Computed values

[LAK] monoclinic NaS2Sb in C2/c, monoclinic: atomic volume = 25.0 Å³/atom [experimental value: NaS2Sb (P-1): volume = 23.95 Å³/atom (diffraction)]
[HSEsol] O3Pb2 in P2_1/c, monoclinic: unit cell dimension a = 7.524 Å, cell parameter along the b axis = 5.597 Å, cell parameter along the c axis = 7.781 Å, β angle = 113.03 degrees